{"compound": "Ba4Rh2Au2CN", "space_group": "I4/mmm", "method": "DFT (PBEsol)", "cell volume per atom [Å³ per atom]": 24}
{"compound": "C4H12Br4CuN2", "space_group": "C2/c", "system": "at 6 GPa", "method": "r2SCAN+D3(BJ)", "cell volume per atom [Å³ per atom]": 10}
{"compound": "PtCuPTe2", "space_group": "Cmc2_1", "system": "-1% biaxial strain in the (100) plane", "method": "PET-OMat-S (machine-learned potential)", "cell volume per atom [Å³ per atom]": 22}
{"compound": "LiOsCl6", "space_group": "R-3", "method": "DFT (r2SCAN)", "cell volume per atom [Å³ per atom]": 23}
{"compound": "Ti5Ga2N3", "space_group": "R-3m", "system": "at 4 GPa", "method": "DFT (r2SCAN)", "cell volume per atom [Å³ per atom]": 12}
{"compound": "WMo3VC5", "space_group": "Amm2", "method": "DFT (PBEsol)", "cell volume per atom [Å³ per atom]": 10}
{"compound": "PdPt2", "space_group": "C2/m", "method": "DFT (PBEsol)", "cell volume per atom [Å³ per atom]": 15}
{"compound": "Nb2Cr3Mo4", "space_group": "P-3m1", "method": "hybrid DFT (HSE06)", "cell volume per atom [Å³ per atom]": 15}
{"compound": "LaYO3", "space_group": "Imma", "system": "-2% biaxial strain in the (100) plane", "method": "PET-OMat-S (machine-learned potential)", "cell volume per atom [Å³ per atom]": 15}
{"compound": "C7BrF4N", "space_group": "Pna2_1", "system": "at 4 GPa", "method": "DFT-LDA", "cell volume per atom [Å³ per atom]": 11, "experiment": "C7BrF4N (Pna21) at ambient pressure: volume = 14.34 Å³/atom (180 K, diffraction)"}
{"compound": "Al2B3P4As", "space_group": "R3m", "system": "-1% biaxial strain in the (0001) plane", "method": "DFT (PBEsol)", "cell volume per atom [Å³ per atom]": 15}
{"compound": "cubic Ti3Sb", "system": "-0.8% biaxial strain in the (001) plane", "method": "DFT (PBEsol)", "cell volume per atom [Å³ per atom]": 17, "experiment": "unstrained Ti3Sb (Pm-3n): volume = 17.76 Å³/atom (diffraction)"}
{"compound": "HCl", "space_group": "I4mm", "system": "at 1.5 GPa", "method": "DFT-LDA", "cell volume per atom [Å³ per atom]": 14, "experiment": "HCl (Cmc21) at ambient pressure: volume = 19.77 Å³/atom (diffraction)"}
{"compound": "NaAgO2", "space_group": "Cmcm", "method": "DFT (PBEsol)", "cell volume per atom [Å³ per atom]": 15}
{"compound": "Co5In2Ni", "space_group": "R3m", "system": "-2% biaxial strain in the (10-10) plane", "method": "PET-OMat-S (machine-learned potential)", "cell volume per atom [Å³ per atom]": 14}
{"compound": "L21 ZrCo2Ga", "method": "PET-OMat-S (machine-learned potential)", "cell volume per atom [Å³ per atom]": 14}
{"compound": "BaIrRh2In4", "space_group": "R-3m", "system": "+4.5% biaxial strain in the (11-20) plane", "method": "DFT (PBEsol)", "cell volume per atom [Å³ per atom]": 23}
{"compound": "InGaAl2P2SbAs", "space_group": "Cm", "system": "-3% biaxial strain in the (010) plane", "method": "DFT (r2SCAN)", "cell volume per atom [Å³ per atom]": 23}
{"compound": "NaGeO", "space_group": "I4/mmm", "method": "DFT (PBEsol)", "cell volume per atom [Å³ per atom]": 16}
{"compound": "HfCo2NiSi5", "space_group": "P3m1", "system": "-1.6% uniaxial strain along [0001]", "method": "DFT (r2SCAN)", "cell volume per atom [Å³ per atom]": 14}
{"compound": "C38H22", "space_group": "P2_1/c", "method": "r2SCAN+D3(BJ)", "remark": "doubtful: the cell isn't fully relaxed", "cell volume per atom [Å³ per atom]": 10, "experiment": "volume = 10.64 Å³/atom (173 K, diffraction)"}
{"compound": "Er3Co2Zn", "space_group": "P4/mmm", "method": "PET-OMat-S (machine-learned potential)", "cell volume per atom [Å³ per atom]": 19}
{"compound": "C12H16Cl2AuN4O2", "space_group": "P-1", "method": "HSE06+D3(BJ)", "cell volume per atom [Å³ per atom]": 10}
{"compound": "AgPSe", "space_group": "Pnma", "system": "-0.8% biaxial strain in the (001) plane", "method": "DFT (PBEsol)", "cell volume per atom [Å³ per atom]": 22}